DFT results

* rhombohedral Ta4LiN3 (R-3m, No. 166): r²SCAN E_f -1.0 eV/atom
* Pt4InSn (Cm): r²SCAN E_f -0.4 eV/atom
* tetragonal Ni9Ge2Si (P4/mmm, No. 123): r²SCAN E_f -0.3 eV/atom
* hexagonal Ta2NiN3 (P63/mcm, No. 193): r²SCAN E_f -0.9 eV/atom
* orthorhombic Al2PtNd (Cmcm, No. 63): r²SCAN E_f -1.0 eV/atom
* Cu2Mg3S4 (R-3m): r²SCAN E_f -1.2 eV/atom
* orthorhombic Sn4PdO10 (Pmn21, No. 31): r²SCAN E_f -1.6 eV/atom
* Ta4C2N (P63/mmc): r2SCAN+rVV10 E_f -0.9 eV/atom
* trigonal ZrGe2N4 (P-3m1, No. 164): r²SCAN E_f -0.6 eV/atom
* gupeiite (triiron silicide): r²SCAN E_f -0.2 eV/atom [lab value: formation enthalpy = -80.39 kJ/mol (298 K, calorimetry by Körber and Oelsen)]
* RaLaFe2O5 (P4/mmm): HSE06 E_f -2.4 eV/atom
* rhombohedral W8Ge (R-3, No. 148): r²SCAN E_f 0.1 eV/atom
* orthorhombic silica (SiO2) (Pna21, No. 33): r²SCAN E_f -3.0 eV/atom [lab value: SiO2 (α-quartz, P3121): formation enthalpy = -911 kJ/mol, or -3.15 eV/atom (298 K)]
* monoclinic TaCuO3 (C2/m, No. 12): r2SCAN+U E_f -2.4 eV/atom
* orthorhombic NbTi2C3 (Pnma, No. 62): r²SCAN E_f -0.9 eV/atom
* rhombohedral NH4Li3CaLu3BeF17 (R3, No. 146): r²SCAN E_f -3.3 eV/atom
* rhombohedral LaBa3N2Br (R3m, No. 160): r2SCAN+rVV10 E_f -1.2 eV/atom
* trigonal Re2Hf3Li (P-3m1, No. 164): PBEsol E_f -0.2 eV/atom
* orthorhombic Ir3DySi2 (Imma, No. 74): r²SCAN E_f -1.1 eV/atom
* hexagonal AlW2Sc5B8C2 (P-6m2, No. 187): r2SCAN+rVV10 E_f -0.7 eV/atom
* Ca4Pd3Pt (P4/mmm): r²SCAN E_f -0.7 eV/atom
* hexagonal LiC9 (P6/mmm, No. 191): r²SCAN E_f 0.0 eV/atom
* tetragonal Th6HgTe5 (P4/mmm, No. 123): r2SCAN+rVV10 E_f -1.1 eV/atom
* ZnCr4Se3S (P-31m): r²SCAN E_f -0.6 eV/atom